Formula  Space group  Case  observed  Method  Remark  Heat of formation [eV/atom]
VSSe  -  sheet  -  PET-OMat-S (machine-learned potential)  doubtful: it includes the strain energy of another functional's geometry  -0.78
HfTiTaNbN4  P2  2 + 2 superlattice  -  PBE  -  -1.46
NaAgCl2  P4/mmm, No. 123  1 + 1 superlattice  -  BLYP  -  -1.23
Cu4CoNiSn2  Amm2, No. 38  1 + 1 superlattice  -  SevenNet-0 (machine-learned potential)  -  -0.02
Al2SbBi  P-4m2  -  -  r²SCAN+D3(BJ)  doubtful: it includes the strain energy of another functional's geometry  -0.10
CoPtNi  Imm2  -  -  PET-OMat-S (machine-learned potential)  -  -0.08
KTlTeCl6  R-3m  2 + 2 superlattice  -  PBE  doubtful: it includes the strain energy of another functional's geometry  -1.00
MnCoP4  P2/m, No. 10  -  -  SevenNet-0 (machine-learned potential)  -  -0.54
FeW  Pm-3m  1 + 1 superlattice  -  PET-OMat-S (machine-learned potential)  -  0.17
HgAs2  I4122  -  -  r2SCAN  -  0.02
SnGePAs  Cm, No. 8  -  -  PBEsol  -  -0.01
HfSSe  P3m1  -  -  PBE+D3(BJ)  -  -1.52
Mn2SbAs  P-6m2, No. 187  1 + 1 superlattice  -  MACE-MPA-0 (machine-learned potential)  -  -0.16
Hf3Ta3Ti2  Pmmm  1 + 1 superlattice  -  rSCAN  doubtful: it includes the strain energy of another functional's geometry  0.16
TiClF  P63/mmc, No. 194  -  -  PBEsol  doubtful: it includes the strain energy of another functional's geometry  -1.93
HfZrNb2S8  P2/m, No. 10  -  -  PBE+D3(BJ)  -  -1.37
A15 Ta3Sb  -  -  -  PBE  -  -0.08
CsVBr3  P63/mmc, No. 194  -  -  PBEsol  not the ground state  -1.38
PdRuFe4  Cmme, No. 67  2 + 2 superlattice  -  MACE-MPA-0 (machine-learned potential)  -  0.12
niobium(IV) selenide  -  sheet  -  r2SCAN  doubtful: it includes the strain energy of another functional's geometry  -0.97
Ti2MoWSe8  P-6m2, No. 187  2 + 2 superlattice  -  r²SCAN+D3(BJ)  -  -0.91
FeCoPdNi  Pmmm, No. 47  -  -  LAK  doubtful: it includes the strain energy of another functional's geometry  -0.02
Ti2Nb2Si3Pd  Pmmm, No. 47  -  -  PBEsol  -  -0.55
Heusler Co2FeSi  -  -  formation enthalpy -154 kJ/mol (powder, 298 K, high-temperature direct synthesis calorimetry)  PET-OMat-S (machine-learned potential)  -  -0.37
ScInB2O6  R-3, No. 148  1 + 1 superlattice  -  PBEsol  -  -2.63
GaNiZn2Sb2  P-4m2, No. 115  1 + 1 superlattice  -  LDA  doubtful: it includes the strain energy of another functional's geometry  0.02
BaSrPt2Al2  Pmm2, No. 25  1 + 1 superlattice  -  PBE  doubtful: it includes the strain energy of another functional's geometry  -0.73
Al4SbAsBi2  P-4m2, No. 115  2 + 2 superlattice  -  MACE-MPA-0 (machine-learned potential)  -  -0.08
CdHgTe2  P3m1, No. 156  -  -  r2SCAN  doubtful: it includes the strain energy of another functional's geometry  -0.37
W2ReMoSe8  P-6m2  2 + 2 superlattice  -  PBE  doubtful: it includes the strain energy of another functional's geometry  -0.42
CaAlIn  Imma, No. 74  1 + 1 superlattice  -  r2SCAN  -  -0.39
HfZrTi2Si4  Pm, No. 6  1 + 1 superlattice  -  PBE  doubtful: it includes the strain energy of another functional's geometry  -0.81